Simulation summary

## scandium indium nitride (Sc6InN7) (space group Immm)
DFT-LDA results
E_form: -1.97 eV per atom

## Cs3RbClI3 (space group R-3m)
MACE-MPA-0 (machine-learned potential) results
E_form: -1.70 eV per atom

## Ag2 Li2 Se1 Te1 (space group P4mm)
PET-MAD-S 1.6 (machine-learned potential) results
E_form: -0.67 eV per atom

## berlinite (AlPO4) (space group P3121)
GGA-PBE results
E_form: -2.63 eV per atom
measured: formation enthalpy = -1734 kJ/mol, or -2.995 eV/atom (298.15 K, HF solution calorimetry of Juza et al.)

## As1 Cr2 Cu2 P1 (space group P4mm)
GGA-PBEsol results
E_form: -0.09 eV per atom

## C2 Si3 Sn1 (space group I-4m2)
GGA-PBEsol results
remark: doubtful: it includes the strain energy of another functional's geometry
E_form: 0.15 eV per atom

## Li3NbO4 (lithium orthoniobate) (space group Pnma)
r2SCAN meta-GGA results
E_form: -2.67 eV per atom

## intermetallic Ag3Au5 (space group I4/mmm)
SevenNet-l3i5 (machine-learned potential) results
E_form: -0.05 eV per atom

## Pt2 S1 Se3 (space group P21/m)
PET-MAD-S 1.6 (machine-learned potential) results
remark: doubtful: it includes the strain energy of another functional's geometry
E_form: -0.43 eV per atom

## intermetallic Ru4Co (space group R-3m)
GGA-PBE results
E_form: 0.16 eV per atom

## B2 TiCo
GGA-PBE results
remark: doubtful
E_form: -0.40 eV per atom
measured: formation enthalpy = -82.6 kJ/mol, or -0.428 eV/atom (298 K, direct synthesis calorimetry)

## ZrCrNbN3 (space group Imm2)
MACE-MPA-0 (machine-learned potential) results
E_form: -1.01 eV per atom

## intermetallic Fe2CoNi (space group Cmmm)
GGA-PBE results
E_form: -0.01 eV per atom

## hafnium zirconium titanium nitride (HfZrTiN3) (space group I4mm)
MACE-MPA-0 (machine-learned potential) results
E_form: -1.75 eV per atom

## strontium hafnium hydride (SrHfH6) (space group C2/m)
PET-MAD-S 1.6 (machine-learned potential) results
E_form: -0.34 eV per atom

## L10 iron palladium, ferromagnetic
GGA-PBE results
E_form: -0.06 eV per atom